First-principles data

crystal & space group & system & theory & calculated smallest direct gap [eV] & measured \\
\hline
willemite-II silicon nitride & I-43d & at a pressure of 4 GPa & PBE+D3 & 4.177 & Si3N4 (c (cubic), Fd-3m) at ambient pressure: band gap = 4.8 eV \\
BaPbSn2O6 & Amm2 & +1% biaxial strain in the (001) plane & HSE06@PBE & 2.680 & - \\
zinc-blende cadmium sulfide & F-43m & (110) in-plane biaxial strain of -1.5%, no out-of-plane cell relaxation & B3PW91 & 2.385 & unstrained CdS (zincblende, F-43m): band gap = 2.4 eV (300 K, direct) \\
lonsdaleite (C) & P63/mmc & +1% biaxial strain in the (0001) plane & DFT-PBEsol & 4.774 & unstrained C (Fd-3m): smallest direct gap = 7.3 eV (ultraviolet reflectance with Kramers-Kronig analysis) \\
argutite (germanium dioxide) & - & - & PBE0@PBE & 4.165 & band gap = 4.68 eV (rutile) \\
MgBi2TiO6 & R3 & (0001) in-plane biaxial strain of +1.6% & DFT (LDA) & 2.500 & - \\
Zn3Ga2O6 & R3m & (0001) in-plane biaxial strain of +2% & PBE+D3(BJ) & 0.848 & - \\
PbF4 & I4/mmm & on the lattice of SnF4 & r²SCAN+rVV10 & 2.579 & - \\
KTlBr2 & P-3m1 & using the KTlI2 cell parameters & DFT (LDA) & 2.954 & - \\
Na3CuO3 & P42/mnm & (110) in-plane biaxial strain of +1.5% & B3LYP & 3.001 & - \\
thallium tantalum selenide (Tl3TaSe4) & I-43m & using the Tl3VSe4 cell parameters & GW (G0W0 from PBE) & 2.470 & - \\
LuGa2AlO6 & Cm & - & HSE06@PBE & 4.636 & - \\
Ge2Si & C2/m & - & GW (G0W0 from PBEsol) & 1.471 & - \\
W2MoS3Se3 & Cm & (001) in-plane biaxial strain of +1.5% & GLLB-SC & 1.764 & - \\
Pb2SnTiO6 & Fm-3m & - & r²SCAN0 & 5.319 & - \\
ordered Si0.75Sn0.25 & P-4m2 & (001) in-plane biaxial strain of +1.6%, no out-of-plane cell relaxation & GW (G0W0 from PBE) & 0.887 & - \\
ordered InGa0.5Al0.5S3 & Cm & - & PBE+D3(BJ) & 1.663 & - \\
HgSnS2 & P-6m2 & - & r²SCAN+rVV10 & 0.249 & - \\
lithium thioindate (LiInS2) & P3m1 & - & HSE03 & 1.532 & LiInS2 (Pna21): band gap = 3.54 eV (single crystal) \\
ordered In0.5Ga0.5Se0.5Te0.5 & R3m & - & LDA (VWN) & 0.223 & - \\
HfSnO4 & Cmmm & - & LAK & 3.385 & - \\
ordered In0.5Ga0.5Se & P63mc & (0001) in-plane biaxial strain of -1.5% & HSE06@PBE & 1.429 & - \\
Zr3Si3N8 & C2 & - & HSE06@PBE & 2.858 & - \\
Ga2BAs3 & P3m1 & - & DFT-r2SCAN & 0.324 & - \\